[PBE] Ga3V3N8 (P-6): volume per atom = 13.2 Å³ per atom
[TPSS] Pd (Fm-3m): DOS within ~0.2 eV of EF = 2.139 states/eV per atom, avg. Fermi velocity vF = 2.868 10⁵ m/s, modulus of rigidity (Hill average) = 51.28 GPa, Hill-averaged Young's modulus = 141.3 GPa, C11 = 229.1 GPa, C12 = 174.6 GPa [measured: shear modulus = 43 GPa (polycrystal), Young's modulus = 117 GPa (cold worked), C11 = 227.1 GPa (single crystal, 300 K), C12 = 173 GPa (fcc)]
[PBE] α-Si3N4: volume per atom = 10.7 Å³ per atom [measured: volume = 10.49 Å³/atom (diffraction)]
[HSE06] LuNbO4 (P-4m2), at 10 GPa: computed bandgap energy = 2.92 eV
[r2SCAN] Co3Sn2Te2 (R-3m) (remark: doubtful: it includes the strain energy of another functional's geometry): ΔHf = 0.19 eV per atom
[PBE] WTiS2Te2, sheet: mean nearest-neighbour distance = 2.522 Å, geometric thickness (center to center of the outermost atoms) = 3.428 Å, a = 3.443 Å, unit-cell parameter b = 5.999 Å, mean distance d_avg of the 6 nearest atoms from the Ti site = 2.621 Å
[LDA] NiPb3P4 (I-42m), +1% biaxial strain in the (100) plane: volume per atom = 23.7 Å³ per atom
[PBE+D3(BJ)] AlB2As3 (P-6m2): crystal density = 4.318 g cm⁻³, mean nearest-neighbour distance = 2.092 Å, a = 3.382 Å, lattice parameter c = 21.23 Å, mean distance d_avg of the 3 nearest atoms from the As site = 2.152 Å